First-principles data

crystal & space group & system & lab value & method & remark & result \\
\hline
Ga5AlSb6 & R3 & - & - & PET-OMat-S (machine-learned potential) & - & shear modulus (Hill average) 27.49 GPa; Young's modulus (Hill average) 68.35 GPa; elastic constant C11 83.90 GPa; elastic constant C12 29.36 GPa; elastic constant C13 19.56 GPa; elastic constant C33 94.01 GPa \\
rhombohedral CrCuAsI & R3m & - & - & PBE & - & energy of formation 0.10 eV per atom \\
TaNbCo6 & P4/mmm & - & - & PBEsol & - & lattice constant a 3.585 Å; lattice constant c 7.170 Å; density 11.31 g/cm³; mean distance to the nearest neighbour 2.534 Å \\
InS & P63/mmc & started as P63/mmc & InS (Pnnm): formation enthalpy = -138.1 kJ/mol (298.15 K) & optB86b-vdW & - & energy of formation -0.61 eV per atom \\
monoclinic Ge₄SSe₃ & Pm & - & - & rev-vdW-DF2 & - & volume 22.8 Å³ per atom \\
tetragonal MnO₂ & P4₂/mnm & using the ReO₂ cell parameters & unstrained MnO2 (rutile, P42/mnm): ordered moment = 2.34 μB (for Mn, neutron scattering) & PBEsol & - & density of states within about 0.2 eV of the Fermi level 0.577 states/eV per atom; spin polarisation near the Fermi level 85.70 %; largest spin moment on one atom 2.704 μB \\
Fe5Co2Ni3 & P2/m & +2% uniaxial strain along [010] & - & PBEsol & - & density of states within about 0.2 eV of the Fermi level 0.961 states/eV per atom; spin polarisation near the Fermi level -50.38 %; largest spin moment on one atom 2.559 μB; energy relative to the unstrained cell 1.877 meV/atom; uniaxial stress, positive in tension 3.251 GPa \\
monoclinic Fe₂SSe & P2₁/m & -3% [100] uniaxial strain, lateral dimensions fixed & - & PBEsol & - & largest spin moment on one atom 2.601 μB \\
AlB3P4 & Imm2 & - & - & PBE+D3(BJ) & doubtful & density of states within about 0.2 eV of the Fermi level 0.048 states/eV per atom \\
tetragonal HfTiPb₂O₆ & I4mm & - & - & HSE06 & - & calculated smallest direct gap 3.804 eV \\
cubic IrSi & P2₁3 & - & IrSi (Pnma): volume = 13.99 Å³/atom (diffraction) & r2SCAN & - & volume 13.3 Å³ per atom \\
tetragonal MnPtO₂ & P4/mmm & using the PdMnO₂ cell parameters & - & PBE & - & mean distance to the nearest neighbour 2.223 Å; mean distance from the Pt site to its 6 nearest neighbours 2.244 Å \\
trigonal NiCrSe₂ & P-3m1 & under 7.5 GPa & - & PBE & - & density of states within about 0.2 eV of the Fermi level 0.569 states/eV per atom; mean Fermi velocity 3.382 10⁵ m/s; spin polarisation near the Fermi level 52.05 %; largest spin moment on one atom 2.597 μB \\
tetragonal Ti₂CaBaO₆ & P4/mmm & - & - & PET-OMat-S+D3(BJ) (machine-learned potential) & - & volume 12.2 Å³ per atom \\
hexagonal NaK₅Se₃ & P-62m & - & - & PBEsol & without LO-TO splitting & top optical phonon 241 cm⁻¹ \\
monoclinic Ge₄S₂SeTe & Pm & +3% isotropic strain within the (001) plane & - & LDA & doubtful & hole mass (harmonic mean over directions) 0.298 m_e \\